PBEsol+DMFT run on V2IrNi2Si4 in P3m1 finished: largest lasting moment of a d shell in the paramagnet = 0.804 μB, largest instantaneous moment of a d shell = 2.089 μB, mass enhancement of the quasiparticles = 1.605
TASK run on C20H10N2 in P-1 finished: hole mass (harmonic mean over directions) = 3.068 m_e
DFT (r2SCAN) run on CaAg2Se4 in I41/a, at 1 GPa finished: volume = 24.1 Å³/atom
HSEsol run on La4NiO8 in Cmmm, -0.5% uniaxial strain along [001] finished: calculated smallest direct gap = 2.072 eV
DFT (PBEsol) run on Sc2AlSe in #160 finished: formation energy = -0.90 eV/atom
DFT (PBEsol) run on MgZrCoRh in #111 finished: elastic constant C33 = 238.1 GPa, elastic constant C44 = 69.21 GPa, Poisson's ratio (Hill average) = 0.311, longitudinal speed of sound in a polycrystal = 5.552 km/s, transverse speed of sound in a polycrystal = 2.909 km/s, elastic Debye temperature = 391.6 K
WC run on MgZrPdZn in #216 finished: volume = 17.0 Å³/atom
PET-OMat-S (machine-learned potential) run on epsilon-Cu3Sn in #59 finished: formation energy = 0.00 eV/atom; vs experimental value: formation enthalpy -32.8 kJ/mol (orthorhombic Cu3Ti type)
hybrid DFT (HSE06) run on MgIn2 in I4/mmm finished: bulk modulus = 40 GPa
DFT (PBEsol) run on SrCa3Au4 in #156 finished: density of states within about 0.2 eV of the Fermi level = 0.545 states/eV per atom, shear modulus (Hill average) = 8.48 GPa, Young's modulus (Hill average) = 23.17 GPa, elastic constant C11 = 74.21 GPa, elastic constant C12 = 58.60 GPa, elastic constant C13 = 19.61 GPa
HSE03 run on Pd3Ni7 in C2/m finished: net magnetic moment = 0.71 μB/atom
HSE06+D3 run on C6H6O4 in #4 finished: volume = 9.5 Å³/atom; vs experimental value: volume 9.73 Å³/atom (173 K, diffraction)